DFT results

Q: What does AMSET (on r2SCAN's bands) give for ordered Sc0.5Ga0.5N in Pna21?
A: The electron mobility (μe) in the PD is 40.9 cm2/V·s and the hole mobility in the photodiode is 2.8 cm2/V·s.

Task: estimate the HSE result for orthorhombic La2TiO5 (remark: without LO-TO splitting).
Answer: highest-frequency Γ mode without LO–TO splitting 849 cm-1

Task: estimate the AMSET (on r2SCAN's bands) result for Pb2Y2O7 in Fd-3m.
Answer: electron mobility (μe) in the PD 107.3 cm2/V·s and hole mobility in the photodiode 6.1 cm2/V·s

Q: What does r²SCAN give for MgCu4Sn-type YMgNi4?
A: The volumetric mass density is 6.90 g cm⁻³, the signed distance to the hull of all other phases (positive above) is -41 meV per atom, the E_coh per atom is 4.41 eV atom⁻¹ and the electronic density of states at the Fermi level N(EF) is 0.60 per eV per atom.

Task: estimate the r2SCAN+rVV10 result for BaFeF4 in Cmc21.
Answer: average volume per atom 14.8 Å³/atom
When BaFeF4 (Cmc21) is measured, the volume is 15.33 Å³/atom (diffraction).

Task: estimate the HSE06+D3 result for Bi3AsTe6 in R3m (remark: without spin-orbit coupling).
Answer: calculated band-gap energy 0.45 eV

Task: estimate the r2SCAN+D4 result for TaSe5 in Cmcm.
Answer: minimum plasma energy over polarizations 0.61 eV, plasma frequency anisotropy ωp,mid/ωp,max along the principal axes 0.86, solar absorptance of a flat surface 56 %, Q_LSP (−ε′/ε″) at 633 nm 0.00, reflectivity at 633 nm 43 % and variation of reflectance R with polarisation at 633 nm 32 points

Q: What does r2SCAN+rVV10 give for KZnBe3F9 in P-6c2?
A: The average volume per atom is 12.7 Å³/atom.
Measurements on it find a volume of 12.90 Å³/atom (diffraction).

Task: estimate the r2SCAN+rVV10, from the Fermi surface result for TlSn2Te3 in P-3m1.
Answer: directionally averaged Drude plasma energy 3.47 eV

Q: What does r2SCAN+U with independent particles and r2SCAN+U's gap give for In3VO6 in Ia-3 (gap: own, wavelength: 589, thickness: 50)?
A: The variation of the optical absorption onset with polarisation is 0.00 eV, the α(589 nm) is 0.36 per μm, the photovoltaic efficiency limit for an absorber thickness of 50 nm is 1.56 % and the high-frequency dielectric constant ε∞ in the independent-particle approximation is 4.55.

Q: What does HSE give for MgGeO3 ilmenite (temperature: 300)?
A: The lattice thermal cond. κ_latt ∥ c (T = 300 K, HSE06, Boltzmann eq.) is 13.66 W m⁻¹ K⁻¹.

Task: estimate the Boltzmann equation in the hybrid HSE06, with Li's mass set to 24 result for LiCaAs in Pnma (temperature: 300, mass of: Li, mass: 24.0).
Answer: off-diagonal share of the phonon thermal conductivity at room temperature in an HSE06 BTE calculation with the mass of one atomic species changed 7.00 %, four-phonon scattering fraction for heat-carrying phonons at room temperature (BTE, HSE06, one element's mass changed) 10.0 %, Λ50% of κL accumulation (300 K, BTE, HSE06, one element's mass changed) 11.8 nm, κL along a at room temperature (HSE06 BTE, one element's mass changed) 3.40 W m⁻¹ K⁻¹, BTE-calculated LTC along the b axis at room temperature using the HSE06 hybrid functional with one element assigned a different mass 4.47 W m⁻¹ K⁻¹ and c-axis κL at room temperature (HSE06, phonon BTE, one element's mass modified) 3.20 W m⁻¹ K⁻¹

Q: What does r²SCAN give for TiMoN2 in R-3m?
A: The average volume per atom is 9.7 Å³/atom.

Q: What does r2SCAN+rVV10 give for La3Sn in Pm-3m?
A: The volumetric mass density is 7.07 g cm⁻³, the signed distance to the hull of all other phases (positive above) is -11 meV per atom, the E_coh per atom is 4.62 eV atom⁻¹ and the electronic density of states at the Fermi level N(EF) is 1.26 per eV per atom.

Q: What does Boltzmann equation in the hybrid HSE06 give for zinc-blende ZnS in F-43m?
A: The proportion of lattice thermal conductivity due to interband phonon tunnelling at room temperature (Boltzmann transport, HSE06) is 1.00 %, the lattice thermal conductivity anisotropy ratio κ_max/κ_min at room temperature (BTE, HSE06) is 1.00, the smallest principal value of the HSE06 BTE lattice thermal conductivity tensor at room temperature is 35.36 W m⁻¹ K⁻¹, the HSE06 mean relative line width of the phonon modes at room temperature from the Peierls-Boltzmann equation is 1.90 % and the Tr(κph)/3 at room temperature at the HSE06 level is 35.4 W m⁻¹ K⁻¹.
Measurements on it find a thermal conductivity of 0.264 W/(cm K) (zincblende, 273 K).

Task: estimate the r²SCAN result for Ag2Al2Te3S in C2.
Answer: lattice contribution to the thermal conductivity along a at room temperature (Boltzmann transport, r2SCAN functional) 1.18 W m⁻¹ K⁻¹, b-axis lattice thermal conductivity at room temperature from the Boltzmann transport equation with r2SCAN 1.17 W m⁻¹ K⁻¹, c-axis lattice thermal conductivity at room temperature from the Boltzmann transport equation with r2SCAN 1.13 W m⁻¹ K⁻¹, phonon mean free path at which the normalized cumulative κL reaches 0.5 (BTE with r2SCAN, T = 300 K) 46.3 nm, κL (avg., isotopically pure, 300 K, r2SCAN-BTE) 1.12 W m⁻¹ K⁻¹ and τ_4ph⁻¹/τ_tot⁻¹ for heat-carrying modes (r2SCAN-BTE, T = 300 K) 21.6 %

Q: What does HSE give for Ga2Se5 in C2/m?
A: The valence band complexity factor Nv*K* from HSE06 is 5.3, the HSE06 hole effective mass along the lightest direction is 0.22 m_0, the maximum effective mass of holes over all directions with the HSE06 hybrid functional is 4.36 m_0, the minimum same-k energy spacing between the topmost valence band and the next near the valence band maximum in HSE06 is 0.43 eV, the assured HSE06 complexity factor for holes is 5.3 and the assured hole density-of-states effective mass (HSE06) is 1.49 m_0.

Task: estimate the Boltzmann equation in the hybrid HSE06 result for RbAgHfTe3 in P21/m.
Answer: proportion of lattice thermal conductivity due to interband phonon tunnelling at room temperature (Boltzmann transport, HSE06) 11.71 %, lattice thermal conductivity anisotropy ratio κ_max/κ_min at room temperature (BTE, HSE06) 4.09, smallest principal value of the HSE06 BTE lattice thermal conductivity tensor at room temperature 0.32 W m⁻¹ K⁻¹, HSE06 average phonon linewidth-to-frequency ratio at room temperature 4.2 % and Tr(κph)/3 at room temperature at the HSE06 level 0.875 W m⁻¹ K⁻¹

Task: estimate the r²SCAN result for rock-salt LaO in Fm-3m.
Answer: r2SCAN square-wire resistivity ρ (w = 8 nm, T = 300 K, any SOC correction included) 41.0 μΩ cm, Drude momentum relaxation time of electrons at room temperature in r2SCAN, with any spin-orbit coupling correction included 3.4 fs, phonon contribution to the resistivity at 77 K from Ziman's formula with the r2SCAN functional and any spin-orbit coupling (SOC) correction 5.30 μΩ cm, unscreened free-carrier plasma energy (r2SCAN meta-GGA, any SOC correction included) 6.67 eV, d ln ρe-ph/dT at room temperature (r2SCAN, SOC-corrected where applicable) 0.365 % per K and ratio of worst-direction to best-direction resistivity in r2SCAN, after any SOC correction 1.00

Task: estimate the G0W0 with spin-orbit coupling result for GaSbTe in Pnma.
Answer: calculated band-gap energy 1.12 eV

Task: estimate the a thermal average over PBEsol's bands (fitted to HSE06's, with spin-orbit coupling) result for GaSi2P in R3m.
Answer: hole conductivity effective mass (HSE06 bands) 0.407 m_0

Task: estimate the r2SCAN+rVV10 result for Y3AlSe6 in Cmc21.
Answer: κL along the highest-κ direction at room temperature (r2SCAN, BTE) 2.76 W m⁻¹ K⁻¹

Q: What does DD-RSH-CAM with spin-orbit coupling give for ZnInAsTe in I212121?
A: The calculated band-gap energy is 1.18 eV.

Task: estimate the HSE result for YCrO3 in Pnma.
Answer: IR intensity of the strongest mode (HSE06) 668 km/mol per formula unit, HSE06 total integrated infrared absorption intensity per unit volume 83.05 km/mol per Å³, HSE06 IR intensity ratio I_max/ΣI 15 % and HSE06 maximum zone-center phonon frequency without the non-analytical term correction 718 cm-1